compound & symmetry & system & functional & remark & result & lab value \\
\hline
ordered SnSe$_{1.25}$S$_{0.75}$ & #6 & - & PET-MAD-S 1.6+D3(BJ) (machine-learned potential) & - & bulk modulus 36 GPa & - \\
Fe3As & Pm-3n & - & optB88-vdW & - & volume 12.3 Å³ per atom & - \\
Ir$_{3}$B$_{2}$ & #74 & - & vdW-DF3-opt1 & doubtful: it includes the strain energy of another functional's geometry & formation energy -0.19 eV per atom & - \\
cubic K$_{2}$TeBr$_{6}$ & #225 & - & DFT-HSE06 & - & calculated band gap 2.60 eV & K2TeBr6 (P21/c): optical gap = 2.17 eV (optical) \\
3R-MoSe2 & R3m & +2% uniaxial strain along [0001], other dimensions held & HSE06+D3 & - & calculated band gap 1.58 eV & MoSe2 (R3m): optical gap = 1.54 eV (nanostructure, 1 layer, photoluminescence) \\
Mg4HgPbSe4Te2 & Cm & +3% biaxial strain in the (010) plane & DFT-PBEsol & - & hole mass (harmonic mean over directions) 0.768 m_e; energy relative to the unstrained cell 6.589 meV/atom; mean in-plane stress, positive in tension 1.243 GPa & - \\
GaAgPdPt & #99 & - & DFT-HSE06 & - & elastic Debye temperature 271.1 K & - \\
AuRhTa & #107 & - & PBEsol+SOC & - & calculated band gap 0.00 eV & - \\
In4AlSb5 & Cm & - & PET-OMat-S (machine-learned potential) & - & formation energy -0.11 eV per atom & - \\
W2MoSe6 & P-6m2 & at 0.5 GPa & optB88-vdW & - & hole mass (harmonic mean over directions) 0.917 m_e & - \\
Ba2GaNbO6 & P4/mmm & -2.4% uniaxial strain along [100] & DFT-r2SCAN & without LO-TO splitting & highest zone-center phonon 676 cm⁻¹ & - \\
NiZr$_{3}$O & #63 & biaxial ε$_{∥}$ = +1.5%, (010) plane & MACE-MPA-0 (machine-learned potential) & - & volume 16.8 Å³ per atom & - \\
ordered Ta$_{0.5}$Nb$_{0.5}$CoSi$_{2}$ & #115 & - & DFT-r2SCAN & - & density of states within about 0.2 eV of the Fermi level 0.735 states/eV per atom & - \\
ReTaTe$_{4}$ & #51 & - & rev-vdW-DF2 & - & onset of strong absorption (10 per μm) 1.063 eV; reflectance at 589 nm 43.93 %; refractive index at 589 nm 4.439; extinction coefficient at 589 nm 1.444; refractive index at 193 nm 1.554; extinction coefficient at 193 nm 2.120 & - \\
AuIrS$_{4}$ & #10 & biaxial ε$_{∥}$ = +0.75%, (001) plane & MACE-MPA-0 (machine-learned potential) & - & volume 19.5 Å³ per atom & - \\
CaBaP & #129 & - & PET-MAD-S 1.6 (machine-learned potential) & - & lowest optical phonon at the zone centre (negative if imaginary) 65.59 cm⁻¹ & - \\
AlZnZr$_{2}$ & #47 & - & DFT-HSE06 & - & lowest optical phonon at the zone centre (negative if imaginary) 119.4 cm⁻¹ & - \\
InBa & #139 & - & DFT-PBEsol & - & volume 35.3 Å³ per atom & - \\
SnZnLi$_{2}$ & #216 & - & MS0 & - & density of states within about 0.2 eV of the Fermi level 0.107 states/eV per atom & - \\
ordered Hf$_{0.5}$Ti$_{0.5}$RuN & #6 & - & DFT-r2SCAN & - & volume 12.4 Å³ per atom & - \\
Rb2VI5Br & I4mm & - & DFT-HSE06 & - & volume 41.2 Å³ per atom & - \\
Sn3Si4Ge7 & R3m & R3m order with 29% unlike pairs & GFN1-xTB (tight binding) & - & bulk modulus 66 GPa & - \\
Pb2ZrTiO6 & P4mm & - & DFT-r2SCAN & - & volume 13.6 Å³ per atom & - \\
AlCo$_{2}$RuC & #123 & - & DFT (LDA) & doubtful & volume 10.6 Å³ per atom & - \\